Computed values

crystal & method & least direct gap by evGW0 [eV] & experimental value \\
\hline
hexagonal MoTe2 & evGW0 from r2SCAN & 1.32 & smallest direct gap 1.03 eV (room-temperature photoluminescence) \\